Simulation summary

Ga4S3Te3 (Cm) | PET-OMat-S (machine-learned potential) (remark: doubtful: it includes the strain energy of another functional's geometry) | heat of formation -0.4 eV/atom
Mo1 N2 Ti1 (Pmm2) | LDA | heat of formation -1.5 eV/atom
C2 Ir2 Zn1 (I4/mmm) | SevenNet-l3i5 (machine-learned potential) (remark: doubtful: it relaxed to a cell whose proportions differ from the given one's by over 8%) | heat of formation 0.6 eV/atom
Al2 Hf1 O6 Sr1 (P$\bar{3}$m1) | MACE-MPA-0 (machine-learned potential) | heat of formation -3.1 eV/atom
Mg1 Na1 O4 V1 (Cmcm) | GGA-PBE | heat of formation -2.6 eV/atom
cubic perovskite PbMoO$_{3}$ (Pm$\bar{3}$m) | GGA-PBE | heat of formation -1.5 eV/atom
Mg1 Os1 P2 (R3m) | revPBE (remark: doubtful: it includes the strain energy of another functional's geometry) | heat of formation 0.0 eV/atom
rock-salt rubidium chloride (Fm$\bar{3}$m) | MACE-MPA-0 (machine-learned potential) | heat of formation -2.0 eV/atom; vs experimental value: formation enthalpy -430.5 kJ/mol (298 K)
Ni1 Pt1 (P$\bar{6}$m2) | MACE-MPA-0 (machine-learned potential) | heat of formation 0.0 eV/atom; vs experimental value: Ni1 Pt1 (P4/mmm): formation enthalpy -19 kJ/mol (298 K, calorimetry)
AuNiPdSb (P3m1) | GGA-PBEsol | heat of formation 0.1 eV/atom
CaHgH3 (R3c) | r²SCAN | heat of formation -0.1 eV/atom
Co1 Ga4 Sm1 (Cmcm) | GGA-PBE | heat of formation -0.5 eV/atom